orthorhombic GaB2N3 (space group Cmc21) was studied in HSE06 hybrid DFT, where its heat of formation equals -0.76 eV atom⁻¹.
hexagonal Re5B6 (space group P63/mmc) was studied in r2SCAN meta-GGA, where its compression modulus equals 361 GPa.
Within r2SCAN meta-GGA, MgCoS2 (space group I-42d) is found to have a heat of formation of -1.03 eV atom⁻¹.
Within r2SCAN meta-GGA, Ni3Pt (space group P63/mmc) is found to have a rigidity modulus of 81 GPa and a Young's modulus of 214 GPa.
Within r2SCAN meta-GGA, ThMgSbN (space group P4/nmm) is found to have a calculated VBM–CBM gap of 1.07 eV.
Within HSE06+D3, GeSi11C12 (space group P3m1) is found to have an average volume per atom of 10.2 Å³ per atom.
The (010) surface of BaHgTe2 (space group Pca21) was studied in r²SCAN+rVV10, where its specific surface energy equals 0.37 J m-2.
monoclinic ZrMo2O8 (space group C2/c) was studied in HSE06 hybrid DFT, where its calculated VBM–CBM gap equals 4.40 eV.
Within HSE06 hybrid DFT, orthorhombic BaZrP2 (space group Pmmn) is found to have a calculated VBM–CBM gap of 0.00 eV.
Within r2SCAN meta-GGA, monoclinic Si9O2N6 (space group P21) is found to have a heat of formation of -1.27 eV atom⁻¹.
Within r2SCAN meta-GGA, neutral Va_{Co} in tetragonal VCoPt2 (space group I4/mmm) (Co-rich) is found to have a defect formation energy of 0.92 eV.
Sr2IrO4 (space group P-62m) was studied in HSE06 hybrid DFT, where its calculated minimum direct band gap equals 1.45 eV. When Sr2IrO4 (layered perovskite, K2NiF4-derived, I41/acd) is measured, the smallest direct gap is 0.43 eV (single crystal, 10 K, spectroscopic ellipsometry).
TiBe3 (space group P63/mmc) was studied in r2SCAN meta-GGA, where its magnetic moment per atom equals 0.00 μB/atom.
Within r2SCAN meta-GGA, orthorhombic Ti3Ni2Si3 (space group Cmcm) is found to have a density of 5.29 g/cm3, a formation energy ΔE_cp relative to the most competing phases of 34 meV per atom, a cohesive energy (E_coh) of 5.48 eV atom⁻¹ and a Fermi-level density of states of 0.54 per eV per atom.
LiSiSe2 (space group P2/c) was studied in r²SCAN+rVV10, where its calculated VBM–CBM gap equals 2.11 eV.
monoclinic TeSe4 (space group Cc) was studied in r²SCAN+rVV10, where its density equals 4.56 g/cm3, its formation energy ΔE_cp relative to the most competing phases equals 116 meV per atom and its cohesive energy (E_coh) equals 2.54 eV atom⁻¹.